Computed values

crystal, symmetry, system, theory, remark, work function φ [eV], observed
CuSnO2, P4mm, "sheet, 2 layers", PBE+D3(BJ), doubtful, 5.06, -
ordered NiGe0.5Si0.5, -, "(001) film, about 12 Å thick (on the ordered crystal's own axes), with Ti for the outermost Ge", PBE, -, 3.83, -
ZnTeO4, "Pnma, No. 62", "(100) slab, 4.9 Å film", revPBE, -, 5.56, -
PdAuSn6Bi2, "P2, No. 3", "(001) slab, 17.6 Å film", PBEsol, -, 4.08, -
Sc2Ni2Sn, P4/mbm, "(100) surface, 7.0 Å film", LDA, -, 3.14, -
4Hb-TaSe2, -, "sheet, 4 layers", optB86b-vdW, doubtful, 5.59, -
CoTi, "Pm-3m, No. 221", "(110) slab, 4.2 Å film", PBE, doubtful, 3.90, -
TiMoSe4, Pmma, "sheet, 2 layers", PBE+D3(BJ), -, 5.55, -
ordered In0.5Ga0.5Se0.5Te0.5, -, "neutral In-site vacancy in a sheet, 36-atom cell", PBE, doubtful, 4.87, -
HfZr2N3, "P-3m1, No. 164", "(10-10) slab, 8.3 Å film", PBEsol, -, 3.79, -
NbAs2, "C2/m, No. 12", "(100) slab, 4.1 Å film", LDA, -, 5.22, -
TaGeSi, "C2, No. 5", "(001) slab, 20.0 Å film", PBE, -, 4.37, -
TiWN, "P3m1, No. 156", "(11-20) slab, 6.0 Å film", PBEsol, -, 3.65, -
Bi2S3, -, "P substituting for S (3-fold site) in a sheet, 16.7% P", LDA, doubtful, 6.44, -
In6TeSe3S2, -, "Bi at the S position in a sheet, 1 in 6", PBEsol, doubtful, 5.61, -
Au4Ag, "C2/m, No. 12", "(001) slab, 12.3 Å film", PBE+D3, -, 4.92, -
Ni2H, "R-3m, No. 166", "(11-20) slab, 6.4 Å film", PBE, -, 4.45, -
δ-TiH2, Fm-3m, "(111) surface, 10.2 Å film", LDA, -, 4.64, -
VS2, "P-3m1, No. 164", "sheet, 3 layers", PBE+D3(BJ), -, 5.52, -
Cu, Fm-3m, "(311) surface, 17.0 Å film", PBE, -, 4.26, work function = 4.42 eV ((311) face)
TaW3Si8, Cmmm, "(010) surface, 3.9 Å film", LDA, -, 4.57, -
ordered Hf0.5Zr0.5, "P-6m2, No. 187", "(11-20) slab, 6.4 Å film", PBEsol, -, 3.16, -
Si2CGe, "R3m, No. 160", "(11-20) slab, 5.3 Å film", PBE+D3, -, 4.98, -
Mo, Im-3m, "(111) surface, 9.9 Å film", PBEsol, -, 4.11, "work function = 4.55 eV (bcc, single crystal, (111) face)"